DFT results

With HSE12s, we obtain for the (11-20) KAsSeO6 surface in P312 (4.8 Å thick film) a calculated minimum direct band gap of 5.157 eV.
Calculations on the (10-10) SnPbS2 surface in P-3m1 (4.7 Å thick film) with HISS yield a calculated minimum direct band gap of 1.391 eV.
Calculations on the (11-20) ordered Mg0.4Cd0.6S0.2Te0.8 surface in R3m (4.5 Å thick film) with HISS yield a calculated minimum direct band gap of 3.478 eV.
With hybrid DFT (HSE06), we obtain for the (1 1 0) PdKCsH2 surface in I4mm (12.0 Å thick film) a calculated minimum direct band gap of 2.101 eV.
With DFT (PBEsol), we obtain for the (1 0 1) silver aluminum selenide surface in P42/m (12.9 Å thick film) a calculated minimum direct band gap of 2.286 eV. As measured, bulk AgAlSe2 (chalcopyrite, I-42d) has a band gap of 2.55 eV.
With HISS, we obtain for a sheet of GaTe in R-3m (1 layer) a calculated minimum direct band gap of 2.804 eV. Measurements on GaTe (P63/mmc) find a smallest direct gap of 1.45 eV (film, optical transmission).
With r2SCAN+SOC, we obtain for Ga3InBP5 in R3m a calculated minimum direct band gap of 0.339 eV.
Calculations on the (0 1 0) AuBaSbSe3 surface in P21/m (8.1 Å thick film) with hybrid DFT (HSE06) yield a calculated minimum direct band gap of 1.815 eV.